| Crystal | Symmetry | System | experimental value | Functional | Average volume per atom [Å³/atom] |
|---|---|---|---|---|---|
| stannite SnCdCu2Te4 | - | -1.2% isotropic strain within the (110) plane | - | PBEsol | 28.9 |
| tetragonal TaOF2 | No. 123 | - | - | MACE-MPA-0 (machine-learned potential) | 16.9 |
| Mn13Co2 | C2/m | at 5 GPa | - | CHGNet 0.3.0 (machine-learned potential) | 10.4 |
| Mo | Im-3m | -1.5% biaxial strain in the (111) plane | unstrained Mo (Im-3m): volume = 15.57 Å³/atom (diffraction) | PET-MAD-S 1.6 (machine-learned potential) | 15.5 |